We ran r2SCAN0 on hcp thallium and found that its a-axis lattice constant is 3.536 Å and its lattice parameter c is 5.462 Å. When it is measured, a = 3.45, c = 5.514 Å (hexagonal). We ran optB86b-vdW on BGSe (Pc) and found that its a-axis lattice constant is 7.680 Å, its cell parameter along the b axis is 6.554 Å, its lattice parameter c is 14.747 Å and its crystallographic angle β is 121.16 °. In experiments on BaGa4Se7 (Pc), a = 7.625, b = 6.511, c = 14.702 Å (X-ray diffraction, on the paper's own axes). We ran vdW-DF-cx on Ru2VGe (Fm-3m) and found that its a-axis lattice constant is 5.963 Å. When orthorhombic barium bromide is calculated with HSEsol, the a-axis lattice constant is 8.185 Å, the cell parameter along the b axis is 4.924 Å and the lattice parameter c is 9.832 Å. In experiments on BaBr2 (Pnma), a = 8.276, b = 4.956, c = 9.919 Å (quoted from Brackett et al., on the paper's own axes). We ran LDA on YRh2 (Fd-3m) and found that its a-axis lattice constant is 7.382 Å. Experiment gives it a = 7.459 Å (C15 Cu2Mg type). When Na2ZnSn2S6 (Fdd2) is calculated with PBEsol, the a-axis lattice constant is 12.977 Å, the cell parameter along the b axis is 23.403 Å and the lattice parameter c is 7.268 Å. Measurements on it find a = 12.951, b = 23.58, c = 7.285 Å (293 K, diffraction, on the paper's own axes). When cadmium tetraphosphide (P2_1/c) is calculated with PBE, the a-axis lattice constant is 5.326 Å, the cell parameter along the b axis is 5.206 Å, the lattice parameter c is 7.711 Å and the crystallographic angle β is 99.27 °. When CdP4 (P21/c) is measured, a = 5.27, b = 5.19, c = 7.66 Å (X-ray diffraction, on the paper's own axes). We ran PBE0 on HoPO4 (I41/amd) and found that its a-axis lattice constant is 6.879 Å and its lattice parameter c is 5.984 Å. Experimentally, HoPO4 (I41/amd) has a = 6.892, c = 6.034 Å (powder X-ray diffraction). We ran r2SCANh on Sc2Al (P63/mmc) and found that its a-axis lattice constant is 4.893 Å and its lattice parameter c is 6.160 Å. When it is measured, a = 4.888, c = 6.166 Å (Ni2In type, powder, X-ray diffraction). When Dy4GaSbS9 (Aea2) is calculated with rVV10, the a-axis lattice constant is 13.623 Å, the cell parameter along the b axis is 13.958 Å and the lattice parameter c is 14.158 Å. As measured, Dy4GaSbS9 (Aea2) has a = 13.476, b = 13.81, c = 14.011 Å (293 K, diffraction, on the paper's own axes). When cobalt triphosphide (Im-3) is calculated with HSE06, the a-axis lattice constant is 7.657 Å. Experiment gives it a = 7.707 Å (skutterudite, 298 K). When sphalerite (zinc sulfide) is calculated with HSE06, the a-axis lattice constant is 5.426 Å. Experiment gives ZnS (F-43m) a = 5.423 Å (zincblende, 298 K). We ran vdW-DF3-opt2 on KBaB5O9 (P2_1/c) and found that its a-axis lattice constant is 6.689 Å, its cell parameter along the b axis is 14.449 Å, its lattice parameter c is 8.378 Å and its crystallographic angle β is 104.67 °. We ran rev-vdW-DF2 on c-boron phosphide and found that its a-axis lattice constant is 4.542 Å. In the lab, BP (F-43m) shows a = 4.538 Å. We ran r2SCAN-L on B2 NiGa (Pm-3m) and found that its a-axis lattice constant is 2.898 Å. As measured, it has a = 2.879 Å (β, CsCl type). We ran r2SCAN+D4 on Pb2NbO2(SeO3)2Cl (P2_1) and found that its a-axis lattice constant is 8.516 Å, its cell parameter along the b axis is 5.417 Å, its lattice parameter c is 10.751 Å and its crystallographic angle β is 111.71 °. When rock-salt indium monotelluride is calculated with HSE06+D3, the a-axis lattice constant is 6.103 Å. When it is measured, a = 6.16 Å (NaCl type, made at high pressure and temperature). When gadolinium manganite (Pnma) is calculated with r2SCAN, the a-axis lattice constant is 5.832 Å, the cell parameter along the b axis is 7.454 Å and the lattice parameter c is 5.331 Å. Experimentally, it has a = 5.318, b = 5.866, c = 7.431 Å (orthorhombic distorted perovskite (Pbnm), single crystal, Pbnm setting, on the paper's own axes). We ran optB86b-vdW on Cu2MnIn (Fm-3m) and found that its a-axis lattice constant is 6.147 Å. In the lab, it shows a = 6.21 Å (L2_1 Heusler). We ran LDA on LiBa4Ga5Se12 (P-42_1c) and found that its a-axis lattice constant is 13.392 Å and its lattice parameter c is 6.402 Å. Experiment gives it a = 13.591, c = 6.515 Å (93 K, diffraction). We ran LAK on vacancy-ordered double perovskite rubidium hexabromostannate and found that its a-axis lattice constant is 10.709 Å. In experiments on it, a = 10.678 Å (powder X-ray diffraction). When antifluorite rubidium sulfide (Fm-3m) is calculated with vdW-DF2, the a-axis lattice constant is 7.900 Å. In the lab, it shows a = 7.665 Å (fluorite or antifluorite type). When Er2CdS4 spinel is calculated with LDA, the a-axis lattice constant is 10.937 Å. Experimentally, Er2CdS4 (Fd-3m) has a = 11.135 Å (spinel). We ran vdW-DF3-opt2 on bismuth oxyiodate (Pca2_1) and found that its a-axis lattice constant is 5.636 Å, its cell parameter along the b axis is 11.042 Å and its lattice parameter c is 5.716 Å. In experiments on BiO(IO3) (Pca21), a = 5.658, b = 11.039, c = 5.748 Å (296 K, diffraction, on the paper's own axes).